{"compound": "LiNO2·H2O", "space_group": "P21/c, No. 14", "method": "r²SCAN+D4", "ΔHf [eV/atom]": -1.04, "expt.": "formation enthalpy = -676.1 kJ/mol for LiH2NO3 (298.15 K, National Bureau of Standards evaluation of thermochemical measurements)"}
{"compound": "Ga4YLi", "space_group": "P-6m2, No. 187", "method": "r2SCAN", "surface energy γ of the lowest-energy face in its most stable termination [J/m2]": 0.69, "Φ (lowest-energy face, lowest-energy termination) [eV]": 2.92}
{"compound": "(221)-oriented Al2Ni5Fe surface", "space_group": "Cmmm, No. 65", "method": "r2SCAN", "E_surf [J/m2]": 2.07}
{"compound": "BiSnPt", "space_group": "P2/m, No. 10", "method": "r2SCAN", "rigidity modulus [GPa]": 26, "Young modulus [GPa]": 70}
{"compound": "Pd9Ca2Ge3", "space_group": "C2/c, No. 15", "method": "r2SCAN", "bulk modulus [GPa]": 128}
{"compound": "Zr6N5", "space_group": "C2/m, No. 12", "system": "dilute P dopant", "method": "r2SCAN", "solution energy of P [eV]": -1.04, "enthalpy of dissolution per P atom at saturation [eV]": 2.35, "change in supercell volume due to one P atom [Å^3]": 12.1}
{"compound": "NiAuSn2", "space_group": "P-3m1", "method": "LDA", "rigidity modulus [GPa]": 43, "Young modulus [GPa]": 117}
{"compound": "Ti4N", "space_group": "Pm-3m", "method": "r2SCAN", "bulk modulus [GPa]": 164}